DFT results

[EAM (force field)] NiAl3 in Pnma (remark: doubtful: it relaxed to a cell whose proportions differ from the given one's by over 8%): volume per atom = 14.9 Å³/atom
[DFT-r2SCAN] cubic disilver oxide in Pn-3m: volume per atom = 17.9 Å³/atom [observed: volume 17.98 Å³/atom (diffraction)]
[DFT (LDA)] Bi2Te2Se in R-3m: volume per atom = 30.6 Å³/atom
[SevenNet-l3i5 (machine-learned potential)] Hf2TiC3 in Immm: volume per atom = 11.8 Å³/atom
[SevenNet-l3i5 (machine-learned potential)] V2CrFe in P4/mmm: volume per atom = 12.4 Å³/atom
[DFT-r2SCAN] Hf2ZrTi2N5 in C2/m: volume per atom = 11.0 Å³/atom
[MACE-MPA-0 (machine-learned potential)] β-Ga2O3 in C2/m: volume per atom = 10.9 Å³/atom [observed: volume 10.44 Å³/atom (273 K, diffraction)]
[DFT-PBEsol] Al5Cu4Ni in C2/m: volume per atom = 13.4 Å³/atom
[DFT-PBE] aluminum orthotantalate (AlTaO4) in C2/m: volume per atom = 12.0 Å³/atom [observed: volume 11.73 Å³/atom (diffraction)]
[PET-OMat-S (machine-learned potential)] TiVMnFe in P4mm: volume per atom = 12.4 Å³/atom
[PET-OMat-S (machine-learned potential)] CaLa in P4/mmm: volume per atom = 39.6 Å³/atom
[PBE+D3(BJ)] Hf2ZrS4Te2 in C2/m: volume per atom = 25.0 Å³/atom
[GFN1-xTB (tight binding)] B6N3AsP2 in Cm: volume per atom = 9.0 Å³/atom
[DFT-PBEsol] NaLiH4N2 in Fdd2: volume per atom = 9.1 Å³/atom
[DFT-PBE] Sn3Si5 in P-43m: volume per atom = 25.8 Å³/atom
[DFT-PBEsol] HfZrSi2 in Pmc21: volume per atom = 17.0 Å³/atom